As measured, unstrained RuB2 (Pmmn) has a volume of 8.97 Å³/atom (diffraction). Within r2SCAN+rVV10, orthorhombic RuB2 (+1.6% equibiaxial strain in (001)) is found to have a volume of 9.2 Å³ per atom.
Experimentally, CaPb3 (Pm-3m) has a volume of 29.25 Å³/atom (diffraction). Within AM05, CaPb3 [Pm-3m] is found to have a volume of 29.6 Å³ per atom.
Au2BiInO4 [P-3m1] was studied in r2SCAN, where its volume equals 16.5 Å³ per atom.
In experiments on unstrained Li3N (P6/mmm), the volume is 11.36 Å³/atom (diffraction). beta-Li3N [P63/mmc] (+2.25% biaxial strain in the (10-10) plane) was studied in LDA, where its volume equals 8.3 Å³ per atom.
In2SeS [Pm] (-1% [100] uniaxial strain) was studied in MACE-MPA-0+D3(BJ) (machine-learned potential), where its volume equals 28.4 Å³ per atom.
Within PBEsol, CdZn2P2 [P-42m] is found to have a volume of 19.4 Å³ per atom.
Within MACE-MPA-0 (machine-learned potential), CdZnSn2O6 [R3] (+0.75% [0001] uniaxial strain) is found to have a volume of 12.7 Å³ per atom.
Y2ScInN4 [I-4m2] was studied in MS2, where its volume equals 13.4 Å³ per atom.
Within GFN1-xTB (tight binding), Mo2S3Se [Pmn21] (remark: doubtful: it relaxed to a cell whose proportions differ from the given one's by over 8%) is found to have a volume of 18.5 Å³ per atom.
MgCdHfGeO6 [R3] was studied in PBEsol, where its volume equals 11.0 Å³ per atom.
Within PBEsol, YScIn2N4 [R-3m] (-4.5% [11-20] uniaxial strain) is found to have a volume of 12.3 Å³ per atom.
Within PET-OMat-S (machine-learned potential), TaSbSe5 [I4mm] is found to have a volume of 47.0 Å³ per atom.